DFT results

- CsCl-type HfRu, cell parameters taken from LuRu: optB88-vdW calculated bandgap 0.00 eV
- A15 Nb₃Au: PBE cell volume per atom 17.9 Å³ per atom [expt.: volume = 17.73 Å³/atom (diffraction)]